First-principles data

BePt$_2$NaB (space group Fdd2, no. 43) by GGA-PBE => calculated bandgap 0.00 eV
V$_2$LuRbO$_7$ (space group R3, no. 146) by r²SCAN => calculated bandgap 3.45 eV
Sr$_2$OI$_3$ (space group I4/m, no. 87) by HSE => calculated bandgap 0.00 eV
AlICl$_6$ (space group P2$_1$, no. 4) by HSE => calculated bandgap 3.42 eV
beryllium aluminum oxide (BeAl$_2$O$_4$) (space group P$\bar{3}$m1, no. 164) by HSE => calculated bandgap 8.36 eV [lab value: BeAl2O4 (Pnma): band gap = 9.0 eV (single crystal, 300 K, estimate from VUV reflection and luminescence excitation spectra)]
ZnCu$_2$GeTe$_4$ (space group I$\bar{4}$2m, no. 121) by HSE => calculated bandgap 0.50 eV
IrLiTe$_2$ (space group P$\bar{3}$m1, no. 164) by HSE => calculated bandgap 0.52 eV
AlPt$_2$Li (space group Fm$\bar{3}$m, no. 225) by r²SCAN => calculated bandgap 0.00 eV
Ru$_3$VRb$_2$As$_4$ (space group P4$_2$/mcm, no. 132) by r²SCAN+rVV10 => calculated bandgap 0.00 eV
T′-praseodymium cuprate (space group I4/mmm, no. 139) by GGA-PBE (remark: 4f levels left out) => calculated bandgap 0.00 eV
rocksalt muriate of potash by an optimally tuned hybrid => calculated bandgap 9.22 eV [lab value: band gap = 8.5 eV (rock-salt, approximate)]
ScTl$_2$NaF$_6$ (space group Fm$\bar{3}$m, no. 225) by r²SCAN0 => calculated bandgap 6.73 eV
CsAuO2 (space group Cmcm) by HSE06 with spin-orbit coupling => calculated bandgap 3.41 eV
Co$_2$ScB$_2$ (space group I4/mmm, no. 139) by GGA-PBE => calculated bandgap 0.00 eV
zinc fluorozirconate (ZnZrF$_6$) (space group R$\bar{3}$, no. 148) by r²SCAN => calculated bandgap 6.63 eV
caesium calcium chloride (CsCaCl$_3$) (space group R$\bar{3}$c, no. 167) by r²SCAN+rVV10 => calculated bandgap 6.12 eV